Computed values

Pt4Pd [C2/m] / PBEsol / volume: 14.9 Å³/atom
intermetallic Mn3Ir, film with its surfaces parallel to the (0001) planes, roughly 8 Å in thickness, outermost Mn sites occupied by Al / PBEsol / mean nearest-neighbour distance: 2.462 angstrom / vertical distance between the top and bottom atoms: 6.455 angstrom / nearest-neighbour distance from a substitution site to the rest of the slab: 2.564 angstrom
WGeSi [Amm2, no. 38], neutral W antisite on the Ge site (W_{Ge}) (next to 2 Ge, 3 Si and 5 W), simulation box of 24 atoms / PBEsol / N(E) within ~0.4 eV of EF: 0.311 states/eV per atom
titanium sulfide (TiS3) [P21/m, no. 11] / rVV10 / calculated band gap: 0.31 eV [observed: band gap 0.9 eV (77 K, photocurrent spectroscopy)]
lithium tantalum niobium oxide (Li2TaNbO6) [R3, no. 146], Nb-site Mo (Mo_{Nb}), 1 in every 4 substituted / PBE (remark: doubtful) / max. atomic spin moment ms: 0.723 Bohr magnetons
PbGeO4 [Cmmm, no. 65], neutral O monovacancy (V_{O}) (4-fold site), supercell size: 24 atoms, reference: pure elements / LDA / formation energy E_f: 2.04 eV
LaYO3 [P2/m], neutral La vacancy, 30-atom cell, from the pure elements / PBE (remark: doubtful: it includes the strain energy of another functional's geometry) / formation energy E_f: 11.09 eV
gallium aluminum nitride (GaAl5N6) [P31m, no. 157], N-site As (As_{N}) (site 1 of 3), 1 in every 18 substituted / HSE06@PBE / calculated maximum bandgap in the neighbourhood of the Fermi energy: 3.410 eV / calculated energy gap between occupied and unoccupied states: 3.410 eV